Calculated properties

compound; symmetry; system; experiment; theory; cell volume per atom [A^3/atom]
TaTiN2; Imm2; (010) plane strained biaxially by +1%; -; DFT (PBE); 10.6
CdSn2O3; C2/m; -2.4% uniaxial deformation along [010]; -; DFT (r2SCAN); 17.5
Si; C2/m; +2.4% uniaxial strain along [100]; unstrained Si (Fd-3m): volume 20.02 Å³/atom (298 K, diffraction); PET-MAD-S 1.6 (machine-learned potential); 21.3
LiAgB2Ge2; P-3m1; -; -; DFT (PBE); 14.7
BaCaTi2O6; Fm-3m; (111) plane strained biaxially by +1.5%; -; DFT (PBEsol); 12.3
beta-H2CdO2; -; -1.5% uniaxial deformation along [0001]; unstrained H2CdO2 (Cm): volume 9.85 Å³/atom (diffraction); DFT (LDA); 8.9
HfZr2O6; P-3m1; at 8 GPa; -; SevenNet-l3i5 (machine-learned potential); 10.9
NiCdZn2; P4/mmm; -; -; DFT (PBE); 15.4
SnHgSeTe; R3m; -; -; rVV10; 28.9
NbMoCo6; P-6m2; -2.25% uniaxial deformation along [0001]; -; PET-OMat-S (machine-learned potential); 11.6
ordered Ge0.25Si0.75O2; P3; -; -; r²SCAN+D3(BJ); 15.9
HfMoC2; R-3m; -; -; SevenNet-l3i5 (machine-learned potential); 11.4
MnVO3F; Cmcm; -; -; PBE+U; 11.4
AlBP2; P3m1; -; -; r²SCAN+D3(BJ); 15.8
Ti5S8; C2/m; (001) plane strained biaxially by +2.4%; -; SevenNet-0 (machine-learned potential); 18.8
ordered Zn3Sb1.5As0.5; R-3m; -; -; DFT (r2SCAN); 23.5
MoRu; P-6m2; -; -; PET-OMAD-S (machine-learned potential); 14.3
BaSrHf2O6; P4/mmm; -2% uniaxial deformation along [010]; -; SevenNet-0 (machine-learned potential); 14.4
AlIn5As6; Cm; -2% uniaxial deformation along [010]; -; PBE+D3(BJ); 27.4
L12 Fe3Ga; -; -; volume 12.45 Å³/atom (diffraction); DFT (r2SCAN); 12.1
RuSi2; Fm-3m; -; -; DFT (r2SCAN); 14.9
Ga4TeSe2S; P3m1; -; -; PBE+D3(BJ); 25.1
Ge3Si; P-4m2; -; -; DFT (r2SCAN); 22.1
CaNi4Sb12; Im-3; -; -; DFT (PBE); 23.8